Simulation summary

Measurements on RuGe (P213) find a = 4.85 Å (cubic). Calculations on FeSi-type RuGe with r2SCAN+rVV10 yield a lattice constant a of 4.838 Å.
Experiment gives K3YF6 (P21/c) a = 6.338, b = 6.543 Å (single crystal, single-crystal X-ray diffraction, on the paper's own axes). Calculations on monoclinic K3YF6 (P2_1/c) with B3LYP yield a lattice constant a of 6.383 Å, a lattice constant b of 6.621 Å, a lattice constant c of 11.067 Å and a cell angle β of 124.30 degrees.
Measurements on Ag5IO6 (R-3c) find a = 5.937, c = 32.147 Å (diffraction). With LAK, we obtain for Ag5IO6 (R-3c) a lattice constant a of 6.036 Å and a lattice constant c of 32.852 Å.
When GaAsO4 (P3121) is measured, a = 5 Å (low quartz type). With vdW-DF3-opt2, we obtain for α-quartz-type GaAsO4 (P3_121) a lattice constant a of 4.973 Å and a lattice constant c of 11.494 Å.
As measured, BaHgSe2 (Pmc21) has a = 4.358, b = 14.881, c = 7.59 Å (153 K, diffraction, on the paper's own axes). With LAK, we obtain for BaHgSe2 (Pmc21) a lattice constant a of 4.458 Å, a lattice constant b of 15.359 Å and a lattice constant c of 7.815 Å.
As measured, TlTaS3 (Pnma) has a = 9.228, b = 3.503, c = 14.209 Å (diffraction, on the paper's own axes). With PBEsol, we obtain for orthorhombic TlTaS3 (Pnma) a lattice constant a of 9.139 Å, a lattice constant b of 3.464 Å and a lattice constant c of 14.152 Å.
Calculations on monoclinic K2EuGeSe5 (P2_1/c) with revPBE+D3 yield a lattice constant a of 11.760 Å, a lattice constant b of 9.801 Å, a lattice constant c of 8.696 Å and a cell angle β of 90.25 degrees.
Measurements on NiP2 (C2/c) find a = 6.374, b = 5.616, c = 5.629 Å (single crystal, 100 K, single-crystal X-ray diffraction, on the paper's own axes). With AM05, we obtain for monoclinic NiP2 (C2/c) a lattice constant a of 6.324 Å, a lattice constant b of 5.556 Å, a lattice constant c of 5.566 Å and a cell angle β of 119.72 degrees.
Measurements on NiTiO3 (R-3) find a = 5.044, c = 13.819 Å (ilmenite). Calculations on ilmenite-type NiTiO3 with r2SCAN+rVV10 yield a lattice constant a of 5.014 Å and a lattice constant c of 13.667 Å.
Calculations on cubic BaSrTi2O6 (Fm-3m) with r2SCAN0 yield a lattice constant a of 7.851 Å.
When LiAl3 (Pm-3m) is measured, a = 4.01 Å (δ' (L1_2), precipitate in Al-Li alloys). Calculations on L12 LiAl3 with revPBE+D3 yield a lattice constant a of 3.929 Å.
As measured, TiC (Fm-3m) has a = 4.324 Å (powder, X-ray diffraction). With r2SCAN0, we obtain for rock-salt TiC (Fm-3m) a lattice constant a of 4.305 Å.
In the lab, AgCl (Fm-3m) shows a = 5.547 Å (sodium chloride structure). Calculations on B1 AgCl with vdW-DF-cx yield a lattice constant a of 5.481 Å.
Measurements on CsAuCl3 (I4/mmm) find a = 7.495, c = 10.88 Å (tetragonal distorted perovskite, powder X-ray diffraction). Calculations on mixed-valence perovskite CsAuCl3 with vdW-DF2 yield a lattice constant a of 7.672 Å and a lattice constant c of 11.199 Å.
Measurements on Cr2GeC (P63/mmc) find a = 2.961, c = 12.122 Å (Cr2AlC type). Calculations on Cr2GeC MAX phase (P6_3/mmc) with B3LYP yield a lattice constant a of 3.070 Å and a lattice constant c of 12.495 Å.
Measurements on GeS2 (P21/c) find a = 6.695, b = 16.037, c = 11.423 Å (monoclinic layered, single crystal, 300 K, single-crystal X-ray diffraction, on the paper's own axes). Calculations on beta-GeS2 with r2SCAN+D4 yield a lattice constant a of 6.736 Å, a lattice constant b of 16.153 Å, a lattice constant c of 11.537 Å and a cell angle β of 90.83 degrees.
When CuInO2 (R-3m) is measured, a = 3.292, c = 17.388 Å (diffraction). With HSE06, we obtain for delafossite CuInO2 (R-3m) a lattice constant a of 3.310 Å and a lattice constant c of 17.341 Å.
As measured, YOs2 (P63/mmc) has a = 5.307, c = 8.786 Å (MgZn2 type (C14)). Calculations on C14 YOs2 (P63/mmc) with rVV10 yield a lattice constant a of 5.367 Å and a lattice constant c of 8.940 Å.
With r2SCANh, we obtain for monoclinic Rb3Ta2AsS11 (Cc) a lattice constant a of 14.598 Å, a lattice constant b of 13.123 Å, a lattice constant c of 9.736 Å and a cell angle β of 98.69 degrees.
Measurements on ScNi2 (Fd-3m) find a = 6.926 Å (C15 Cu2Mg type). With AM05, we obtain for C15 ScNi2 a lattice constant a of 6.814 Å.
Experimentally, CsI (Pm-3m) has a = 4.56 Å (CsCl type). Calculations on CsCl-type CsI (Pm-3m) with optB86b-vdW yield a lattice constant a of 4.527 Å.
Experiment gives Pd2ZrIn (Fm-3m) a = 6.569 Å (polycrystal, 295 K, powder X-ray diffraction). Calculations on cubic Pd2ZrIn (Fm-3m) with r2SCAN+rVV10 yield a lattice constant a of 6.555 Å.
As measured, Nb3Sn (Pm-3n) has a = 5.291 Å (cubic, single crystal, 293 K, X-ray diffraction). With PBE0, we obtain for A15 Nb3Sn (Pm-3n) a lattice constant a of 5.280 Å.
Measurements on Sr2Nb2O7 (Cmc21) find a = 3.933, b = 26.726, c = 5.683 Å (on the paper's own axes). With r2SCAN+rVV10, we obtain for layered perovskite Sr2Nb2O7 (Cmc2_1) a lattice constant a of 3.958 Å, a lattice constant b of 26.638 Å and a lattice constant c of 5.711 Å.